Computed values

* PbTlSeCl in R3m, rhombohedral: DFT-r2SCAN r2SCAN gap without the coupling 1.22 eV
* AlCr₂C in R-3m, rhombohedral: DFT-r2SCAN states at the Fermi level per eV per atom of its element (Cr 3d) 0.54, states at the Fermi level per eV per atom of its element (Al 3p) 0.099, states at the Fermi level per eV per atom of its element (C 2p) 0.087
* In₅Pd₆Hf in Cmmm, orthorhombic: DFT-r2SCAN elastic constant (C44) 52.3 GPa, elastic constant (C55) 58.6 GPa, elastic constant (C66) 17.7 GPa
* NiY₂BaO₅ in Immm, orthorhombic: r2SCAN+U electrons per atom (filled shells, O 2p) 5.1, band centre from the valence band top (filled shells, O 2p) -2.45 eV
* ScEuSi₂O₇ in C2, monoclinic: DFT-r2SCAN hole mass (along b) 3.7 m_e, hole mass (at 10° from [101]) 4.1 m_e, hole mass (at 12° from [10−1]) 19 m_e
* FeGeSbO6 in P-31c: r2SCAN+U shifted to the HSE06 gap refractive index at long wavelengths 2.06, electronic permittivity 4.24, refractive index at 589 nm 2.13, birefringence at long wavelengths 0.034, birefringence at 589 nm 0.020, Abbe number 19
* Cr₅FrS₈ in C2/m, monoclinic: DFT-r2SCAN nearest neighbours (Cr–S) 2.36 Å, nearest neighbours (Fr–S) 3.52 Å
* CoF₃ in C2/c, monoclinic: r2SCAN+U shifted to the HSE06 gap onset of direct absorption at 1 per μm 4.15 eV, calculated onset above band gap 0.06 eV, onset of direct absorption at 10 per μm 4.25 eV, direct absorption at 589 nm 0.00 per μm, efficiency of an ideal solar cell 0.5 μm thick by direct absorption 0.0 %
* AuPd₃Ca₄ in P4/mmm, tetragonal: DFT-r2SCAN (remark: metallic, and in good metals electrons carry most of the heat) bulk over shear modulus 2.28, longitudinal sound speed 3.86 km/s, transverse sound speed 2.03 km/s, mean sound speed 2.27 km/s, Debye temperature 241 K, minimum lattice thermal conductivity 0.56 W/(m K)
* 3R-MoSe₂: r2SCAN+rVV10 electron density of states mass 2.2 m_e, effective density of conduction states at 300 K 8.1e+19 per cm³, distance to the next conduction band 0.76 eV, hole mass 0.93 m_e, hole density of states mass 0.93 m_e, effective density of valence states at 300 K 2.3e+19 per cm³ [experiment: MoSe2 (P63/mmc): hole mass 0.6 m_e (monolayer, 80 K, micro-ARPES)]
* NbTi₃O₈ in Cmc2₁, orthorhombic: r2SCAN+U electron mass (along c) 4.3 m_e, electron mass (along b) 4.8 m_e, electron mass (along a) 8.1 m_e
* FeZnF₅ in P-1, triclinic: r2SCAN+U electron density of states mass 31 m_e, effective density of conduction states at 300 K 4.3e+21 per cm³, distance to the next conduction band of its spin 0.06 eV, hole mass 2.4 m_e, hole density of states mass 3.6 m_e, effective density of valence states at 300 K 1.7e+20 per cm³
* SnFe₃ in Pmmn, orthorhombic: DFT-r2SCAN mean Bader charge (Fe) 0.04 e, mean Bader charge (Sn) -0.13 e
* Ca2Fe22O33 in P1: r2SCAN+U mean electron mass 3.10 electron masses
* GaScTl₂Cl₆ in R-3, rhombohedral: r2SCAN+rVV10 calculated band gap 2.90 eV
* CaNi5 in P6/mmm: DFT-r2SCAN electrons per atom (filled shells, Ni 3d) 8.9, band centre from the Fermi level (filled shells, Ni 3d) -1.91 eV